Simulation summary

Formula; Symmetry; Case; experimental value; Method; Remark; Result
Sr2TeSe2; I4/mmm, tetragonal; -; -; vdW-DF-cx; -; directionally averaged hole effective mass (harmonic mean) 0.545 m₀
Nb2Se9; C2/c; -; -; r²SCAN+D3(BJ); -; directionally averaged hole effective mass (harmonic mean) 2.078 m₀
MgZnGa2Al2O8; Imm2, orthorhombic; -; -; PBEsol+U; doubtful; directionally averaged hole effective mass (harmonic mean) 1.944 m₀
barium lead telluride Ba2PbTe3; P-3m1, trigonal; biaxially strained by +2% in the (0001) plane, cell otherwise fixed; -; TPSS; -; directionally averaged hole effective mass (harmonic mean) 1.167 m₀
HfSnS4; P-3m1; -; -; HSE06+D3(BJ); doubtful; directionally averaged hole effective mass (harmonic mean) 2.283 m₀
C4H10N12O8; C2/c, monoclinic; -; -; PBEsol+D3(BJ); doubtful: the k-points may have missed a band edge, or a crossing of bands; directionally averaged hole effective mass (harmonic mean) 2.518 m₀
C4H9NO4Se; Pc, monoclinic; biaxially strained by +1.6% in the (001) plane; -; r²SCAN+D3(BJ); -; "directionally averaged hole effective mass (harmonic mean) 2.434 m₀; elastic strain energy 0.338 meV per atom; mean in-plane normal stress in the tension-positive convention 0.322 GPa"
LaAlP2O6; R-3m, rhombohedral; at 5 gigapascals; -; DFT (r2SCAN); doubtful; directionally averaged hole effective mass (harmonic mean) 2.850 m₀
tantalum(V) oxybromide; Aem2, orthorhombic; -; -; MS1; doubtful; directionally averaged hole effective mass (harmonic mean) 2.106 m₀
In3Al3P2As4; P3m1, trigonal; biaxially strained by +1.5% in the (0001) plane, cell otherwise fixed; -; DFT-PBEsol; -; "directionally averaged hole effective mass (harmonic mean) 0.121 m₀; elastic strain energy 5.288 meV per atom; mean in-plane normal stress in the tension-positive convention 2.253 GPa"
calcium scandium oxide; Fd-3m, cubic; -; -; TPSS; -; directionally averaged hole effective mass (harmonic mean) 1.554 m₀
CdGa4Sb4Se; R3m, rhombohedral; -; -; mBEEF; doubtful: the gap is so narrow that the bands may be inverted; directionally averaged hole effective mass (harmonic mean) 0.049 m₀
Ga2Sc4N3P3; P3m1; -; -; DFT (r2SCAN); -; directionally averaged hole effective mass (harmonic mean) 0.358 m₀
gold aluminum titanium selenide AuAlTiSe4; I-4, tetragonal; -; -; SCAN; doubtful; directionally averaged hole effective mass (harmonic mean) 0.758 m₀
C8H26Al2N4; P-1, triclinic; at 4.5 gigapascals; -; vdW-DF; -; directionally averaged hole effective mass (harmonic mean) 3.073 m₀
Al4PAsSb2; Cm, monoclinic; [001] axis strained uniaxially by +3%; -; mBJ; -; directionally averaged hole effective mass (harmonic mean) 0.377 m₀
chalcopyrite copper gallium ditelluride; I-42d, tetragonal; [110] axis strained uniaxially by -0.5%; CuGaTe2 (I-42d): hole mass 0.65 m_e (powder, doped, 300 K, density-of-states mass from measured Seebeck and Hall data); DFT (r2SCAN); -; "directionally averaged hole effective mass (harmonic mean) 0.191 m₀; elastic strain energy 0.166 meV per atom; longitudinal stress in uniaxial tension (+) or compression (−) -0.387 GPa"
Ba-Zr-Ir-Al compound BaZrIrAl; F-43m, cubic; -; -; HSEsol; doubtful: the gap is so narrow that the bands may be inverted; directionally averaged hole effective mass (harmonic mean) 0.175 m₀
Se2S; P21, monoclinic; -; -; rev-vdW-DF2; doubtful; directionally averaged hole effective mass (harmonic mean) 1.079 m₀
PbSnS3; Cmcm; -; -; r²SCAN+SOC; -; directionally averaged hole effective mass (harmonic mean) 0.606 m₀
sodium aluminum hydride Na2AlH5; P4/mmm, tetragonal; -; -; r²SCAN+rVV10; -; "directionally averaged hole effective mass (harmonic mean) 0.901 m₀; median photon energy of the optical transitions 7.617 eV"
rhombohedral potassium niobium oxide; R3m, rhombohedral; biaxially strained by -4.5% in the (11-20) plane; -; WC; doubtful; directionally averaged hole effective mass (harmonic mean) 1.371 m₀
C8H6I4; P-1; at 4.5 GPa; -; rVV10; -; directionally averaged hole effective mass (harmonic mean) 0.769 m₀
ordered Hf0.25Ti0.75O2; Immm, orthorhombic; [100] axis strained uniaxially by +1.6%; -; r²SCAN+D3(BJ)-ATM; -; "directionally averaged hole effective mass (harmonic mean) 1.996 m₀; elastic strain energy 3.395 meV per atom; longitudinal stress in uniaxial tension (+) or compression (−) 6.194 GPa"
lanthanum copper bismuth sulfide LaCu2BiS4; P2/m, monoclinic; -; -; DFT (r2SCAN); doubtful; directionally averaged hole effective mass (harmonic mean) 0.269 m₀
PbGe2Cl6; C2/m, monoclinic; -3% axial strain along [100] at fixed cross-section; -; DFT (r2SCAN); -; directionally averaged hole effective mass (harmonic mean) 2.045 m₀
Pb4Al6O12Te; I-43m; -; -; DFT (r2SCAN); doubtful; directionally averaged hole effective mass (harmonic mean) 2.006 m₀
Ga4P3Bi; I-42m, tetragonal; -; -; HLE17; -; "directionally averaged hole effective mass (harmonic mean) 0.131 m₀; median photon energy of the optical transitions 3.829 eV"
Sn2H2Cl4; P21/c, monoclinic; at 1.5 gigapascals; -; rVV10; -; directionally averaged hole effective mass (harmonic mean) 1.366 m₀
indium scandium zinc oxide InScZnO4; R3m, rhombohedral; biaxially strained by +2% in the (0001) plane, cell otherwise fixed; -; DFT (r2SCAN); doubtful: two programs disagree under PBEsol; directionally averaged hole effective mass (harmonic mean) 2.396 m₀
scandium zinc tin nitride Sc2ZnSnN4; Pm, monoclinic; -; -; mBEEF; doubtful; directionally averaged hole effective mass (harmonic mean) 1.647 m₀
Li3CuI4; Amm2; -; -; DFT-PBEsol; -; "directionally averaged hole effective mass (harmonic mean) 0.900 m₀; Voigt–Reuss–Hill shear modulus 6.19 GPa; polycrystalline Young's modulus (Hill) 16.89 GPa; Poisson's ratio (Voigt–Reuss–Hill average) 0.364; longitudinal wave velocity of the polycrystalline aggregate 2.661 km s⁻¹"